First-principles data

When BiTe (P3̄m1) is calculated with r2SCAN+D4, the cell volume per atom is 35 A^3/atom. Measurements on it find a volume of 33.94 Å³/atom (diffraction).

When Ba3Sr4V2O11 (I4/mmm) is calculated with r2SCAN+U+rVV10, the net magnetization is 0.0 Bohr magnetons per atom.

When Cs2NaAlF6 (Fm-3m) is calculated with r2SCAN+rVV10, the net magnetization is 0.0 Bohr magnetons per atom.

When RbAgMnF7 (P-31c) is calculated with r2SCAN+U, the cell volume per atom is 14 A^3/atom.

We ran r2SCAN on SrIrSn (P6̄2m) and found that its heat of formation is -0.5 eV per atom.

When BeMoN₂ (R3m) (start: r²SCAN) is calculated with GW (G₀W₀@r2SCAN), the calculated electronic band gap is 1.5 eV.

When Sr₄Hf₃O₁₀ (I4/mmm) is calculated with r2SCAN, the calculated electronic band gap is 4.3 eV.

When NOBr (Pnma) is calculated with HSE06, the calculated electronic band gap is 2.5 eV.

We ran r2SCAN+rVV10 on CuGaI₄ (Pc) and found that its crystallographic density Dx is 5.02 g/cm^3, its energy relative to competing phases is -22 meV/atom and its crystal binding energy relative to isolated atoms is 2.61 eV per atom.

When La2NiBeI (P-6m2) is calculated with r2SCAN+rVV10, the net magnetization is 0.0 Bohr magnetons per atom.

When Cs₂Mn₃Se₄ (Ibam) is calculated with r2SCAN+rVV10, the calculated electronic band gap is 2.3 eV.

When ordered Cs₀.₅Rb₁.₅Br₃ (I4mm) is calculated with r2SCAN+rVV10, the crystallographic density Dx is 3.45 g/cm^3, the energy relative to competing phases is 36 meV/atom and the crystal binding energy relative to isolated atoms is 2.81 eV per atom.

When Cs2MnF6 (Fm-3m) is calculated with r2SCAN+U, the heat of formation is -3.0 eV per atom.

We ran PBE on RbLuO2 (R-3m) and found that its crystallographic density Dx is 7.26 g/cm^3, its energy relative to competing phases is -62 meV/atom and its crystal binding energy relative to isolated atoms is 5.45 eV per atom. In experiments on it, the density is 7.6 g/cm³.

When BeH(BH4) (C2) is calculated with r2SCAN, the crystallographic density Dx is 0.68 g/cm^3 and the crystal binding energy relative to isolated atoms is 3.20 eV per atom.

When Pb2TiTcO6 (Pc) is calculated with r2SCAN, the crystallographic density Dx is 8.69 g/cm^3, the energy relative to competing phases is 7 meV/atom and the crystal binding energy relative to isolated atoms is 5.38 eV per atom.